formula & space group & case & method & result & experiment \\
\hline
MgSiO3 & C2/m & - & RPBE & average volume per atom 11 Å3/atom & MgSiO3 (Pbca): volume 10.41 Å³/atom (diffraction) \\
t-hafnium oxide & - & neutral O vacancy defect (Vac_O), 24 atoms per supercell & PBE & maximum displacement of a host atom from its unrelaxed position 0.081 Å & - \\
CoC2N2S2 & C2/m, no. 12 & sheet, 1 ML & rVV10 & ionization potential 4.9 eV & - \\
SnGe2SeTe2 & P3m1 & (11-20) surface, 8.4 Å film & PBEsol & ionization potential 4.9 eV & - \\